Computed values

At the HSE06 level, TaLaN<sub>2</sub>O (Fmmm, No. 69) (-0.75% biaxial strain parallel to (001)) shows a cell parameter a of 7.827 Å, a b-axis lattice constant of 7.942 Å, a lattice parameter c of 8.279 Å, a density of 9.392 g cm⁻³, a mean nearest-neighbour (NN) spacing of 2.134 Å and a shortest Ta–neighbor distance in the first coordination shell of 2.020 Å. According to r²SCAN+D3(BJ), C<sub>5</sub>H<sub>7</sub>N<sub>3</sub>O<sub>3</sub> (P2<sub>1</sub>/c, No. 14) (at 4 gigapascals) has a cell parameter a of 3.577 Å, a lattice parameter c of 10.62 Å, a density of 1.876 g cm⁻³, a mean nearest-neighbour (NN) spacing of 1.175 Å, a shortest H–neighbor distance in the first coordination shell of 1.079 Å and a d<sub>max</sub> from H to its first coordination shell of 1.086 Å. At the r²SCAN level, PdKF<sub>3</sub> (Pm-3m, No. 221) shows a cell parameter a of 4.238 Å, a density of 4.418 g cm⁻³ and a mean nearest-neighbour (NN) spacing of 2.295 Å. When PdKF3 (orthorhombic, GdFeO3 type, Pnma) is measured, the density is 4.4 g/cm³ (calculated from X-ray cell). At the r²SCAN level, Ag<sub>2</sub>SrBaTe<sub>2</sub>F<sub>2</sub> (P4mm, No. 99) shows a cell parameter a of 4.438 Å, a lattice parameter c of 9.711 Å, a density of 6.370 g cm⁻³ and a mean nearest-neighbour (NN) spacing of 2.735 Å. According to r²SCAN, TiNi4Al5 (P4/mmm) (-1% biaxial strain in the (001) plane) has a cell parameter a of 2.830 Å, a lattice parameter c of 15.54 Å, a density of 5.569 g cm⁻³, a mean nearest-neighbour (NN) spacing of 2.504 Å, a shortest Al–neighbor distance in the first coordination shell of 2.467 Å and a d<sub>max</sub> from Al to its first coordination shell of 2.472 Å. According to r²SCAN, MoWSb3 (Cm) (at 4 GPa) has a cell parameter a of 14.44 Å, a b-axis lattice constant of 3.371 Å, a lattice parameter c of 10.38 Å, a density of 10.38 g cm⁻³, a mean nearest-neighbour (NN) spacing of 2.705 Å and a shortest W–neighbor distance in the first coordination shell of 2.680 Å. According to HSE06, Pb3CdTe4 (R-3m) (+1.2% biaxial strain in the (0001) plane) has a cell parameter a of 4.586 Å, a lattice parameter c of 43.75 Å, a density of 7.779 g cm⁻³, a mean nearest-neighbour (NN) spacing of 3.191 Å, a shortest Pb–neighbor distance in the first coordination shell of 3.246 Å and a d<sub>max</sub> from Pb to its first coordination shell of 3.269 Å. At the r²SCAN level, D03 SnCu<sub>3</sub> (at 4 gigapascals) shows a cell parameter a of 6.027 Å, a density of 9.384 g cm⁻³, a mean nearest-neighbour (NN) spacing of 2.610 Å, a shortest Sn–neighbor distance in the first coordination shell of 2.610 Å, a d<sub>max</sub> from Sn to its first coordination shell of 2.610 Å and a (V − V<sub>0</sub>)/V<sub>0</sub> of -2.908 %. Experimentally, SnCu3 (D0_3, Fm-3m) at ambient pressure has a = 6.117 Å. Experimentally, SnCu3 (phase not stated) at ambient pressure has a density of 8.9 g/cm³ (298 K). According to r²SCAN, AuPtCa<sub>2</sub> (Amm2, No. 38) has a cell parameter a of 4.477 Å, a b-axis lattice constant of 3.955 Å, a lattice parameter c of 10.79 Å, a density of 8.211 g cm⁻³, a mean nearest-neighbour (NN) spacing of 2.919 Å and a shortest Ca–neighbor distance in the first coordination shell of 3.015 Å. At the r²SCAN level, ilmenite-type nickel titanate (at 12 gigapascals) shows a cell parameter a of 4.960 Å, a lattice parameter c of 13.39 Å, a density of 5.397 g cm⁻³, a mean nearest-neighbour (NN) spacing of 1.883 Å, a shortest O–neighbor distance in the first coordination shell of 1.857 Å and a d<sub>max</sub> from O to its first coordination shell of 2.065 Å. When NiTiO3 (hexagonal, R-3) at ambient pressure is measured, the density is 5 g/cm³ (298 K). When NiTiO3 (R-3) at ambient pressure is measured, a = 5.037, c = 13.803 Å (diffraction). According to r²SCAN+D3(BJ), Sn<sub>4</sub>HfSe<sub>10</sub> (P-3m1, No. 164) has a cell parameter a of 3.809 Å, a lattice parameter c of 31.14 Å, a density of 6.126 g cm⁻³, a mean nearest-neighbour (NN) spacing of 2.701 Å, a shortest Sn–neighbor distance in the first coordination shell of 2.707 Å and a d<sub>max</sub> from Sn to its first coordination shell of 2.708 Å. At the HSE06 level, Hg<sub>4</sub>CdMgS<sub>6</sub> (Cm, No. 8) (ε_[100] = +1.6%, uniaxial) shows a cell parameter a of 7.315 Å, a b-axis lattice constant of 12.38 Å, a lattice parameter c of 6.761 Å, a density of 6.139 g cm⁻³, a mean nearest-neighbour (NN) spacing of 2.519 Å and a shortest S–neighbor distance in the first coordination shell of 2.457 Å.